## Ti2O3(HF)(OH)F·2H2O [P-1]
HSE results
calculated bandgap: 4.3 eV

## radium nitrate [Pnma]
r2SCAN+rVV10 results
magnetic moment per atom: 0.0 Bohr magnetons per atom

## bismuth copper oxysulfide [P4/nmm]
r2SCAN+D4 results
volume per atom: 16 Å³/atom

## IrRbO3 [P63/mmc]
HSE results
calculated bandgap: 0.1 eV

## TaIrSn [P42/mmc]
r²SCAN results
enthalpy of formation: -0.6 eV per atom

## dititanium nitride [Fd-3m], neutral nitrogen vacancy, N-rich
r²SCAN results
formation energy: 4.2 eV

## V8Y7O24 [Cm]
r²SCAN results
maximum local moment m_max: 1.41 μB
spontaneous magnetization: 0.35 T
lowest energy among non-FM spin configurations, referenced to FM: 7 meV per magnetic atom

## ReN [Pm-3m], (110) surface
r²SCAN results
WF: 4.2 eV

## CdSc2Te4 [Fd-3m], interstitial Cu
r2SCAN+rVV10 results
remark: may include the filling of a band
Cu binding energy (one added atom): -0.63 eV

## NaCaBF4SO4 [I-4m2]
r2SCAN+rVV10 results
ρ: 2.91 g/cc
energy relative to competing phases: 41 meV atom⁻¹
cohesive energy of the solid: 5.09 eV per atom

## GaSi7Te2 [Cmc21]
r2SCAN+D4 results
magnetic moment per atom: 0.0 Bohr magnetons per atom

## aluminum antimonide [F-43m]
r²SCAN results
G-modulus: 33 GPa
Young's modulus of elasticity: 82 GPa
measured: shear modulus 31.1 GPa (zincblende, isotropic polycrystal average), Young's modulus 79.4 GPa (zincblende, isotropic polycrystal average)

## Hf7C6O2 [P-3m1]
r²SCAN results
calculated bandgap: 0.0 eV

## elpasolite Cs2NaScBr6 [Fm-3m]
r2SCAN+rVV10 results
stabilisation energy of the self-trapped hole relative to the delocalised hole: 0.58 eV
hole polaron level depth (ε_pol − E_VBM): 1.95 eV

## Pt6Pd2Hf [Immm]
r²SCAN results
magnetic moment per atom: 0.0 Bohr magnetons per atom

## CoMn4CSb4 [I4/m]
r²SCAN results
magnetic moment per atom: 1.5 Bohr magnetons per atom

## Sn2Ti6Hf3C6Sb4 [P-31m]
r²SCAN results
remark: the magnetic order is undecided
magnetic moment per atom: 0.0 Bohr magnetons per atom

## 24R-SiC [R3m]
r²SCAN results
volume per atom: 10 Å³/atom
measured: volume 10.37 Å³/atom (24-layer polytype, diffraction)

## CaZnPbAs2 [R-3m], (0001) surface
r2SCAN+rVV10 results
VBM depth below vacuum: 3.8 eV

## perovskite BaZrS3 [Pnma]
r²SCAN results
enthalpy of formation: -2.1 eV per atom

## ZnMg2N2 [I4/mmm]
r²SCAN results
enthalpy of formation: -0.7 eV per atom

## Zr2BaSi8N14 [P3m1]
r²SCAN results
enthalpy of formation: -1.4 eV per atom

## CoNi6N [R-3]
r²SCAN results
maximum local moment m_max: 2.12 μB
spontaneous magnetization: 0.00 T
absolute spin polarisation at the Fermi level: 0.00 %
lowest energy among non-FM spin configurations, referenced to FM: -18 meV per magnetic atom

## GeNbO3F [P21/c]
r2SCAN+rVV10 results
volume per atom: 14 Å³/atom

## ZnBa3O4 [Pmc21]
HSE results
calculated bandgap: 3.2 eV

## Ga2Se5 [C2/m]
r2SCAN+rVV10 results
remark: no self-trapped carrier was found
stabilisation energy of the self-trapped hole relative to the delocalised hole: 0.00 eV

## Ti3KN4 [R-3m]
GGA-PBEsol results
volume per atom: 11 Å³/atom

## Ta4LiC14S8 [P3]
r2SCAN+rVV10 results
sliding energy barrier: 0.11 meV Å⁻²
sliding barrier ΔE_slide (larger value if there are two inequivalent gaps): 0.11 meV Å⁻²

## Ge7PoO16 [P2]
HSE results
enthalpy of formation: -1.5 eV per atom

## Ga3Ba12O4 [Im-3]
r2SCAN+rVV10 results
magnetic moment per atom: 0.0 Bohr magnetons per atom

## ordered Ba0.5Ca0.5H2 [P21/m]
PBE0 results
calculated bandgap: 3.9 eV

## Sc6As5Se [P-6m2]
r²SCAN results
K_0: 90 GPa